HSE06 gives Cu₂SiS₃ (C2, monoclinic) a formation energy per atom of -0.54 eV atom⁻¹. r2SCAN predicts that Mg₁₁Ti₃O₁₄ (R3, rhombohedral) has a formation energy per atom of -2.85 eV atom⁻¹. r2SCAN gives ordered Sn₀.₇₅Si₀.₂₅ (I-42d, tetragonal) a formation energy per atom of 0.09 eV atom⁻¹. r2SCAN predicts that Ti₂ReCoNiGa (P3m1, trigonal) has a formation energy per atom of -0.48 eV atom⁻¹. r2SCAN gives Ti₄MoC₅ (R-3m, rhombohedral) a formation energy per atom of -0.80 eV atom⁻¹. r2SCANh predicts that Sb₂O₃ (Pccn, orthorhombic) has a formation energy per atom of -1.39 eV atom⁻¹. Experiment gives it a formation enthalpy of -708.7 kJ/mol (298 K, assessed thermochemical value). r2SCAN gives LaRuGe (P4/nmm, tetragonal) a formation energy per atom of -0.75 eV atom⁻¹. HSE06 predicts that RbCu₉HgMnSb₄S₁₃ (P1, triclinic) has a formation energy per atom of -0.40 eV atom⁻¹.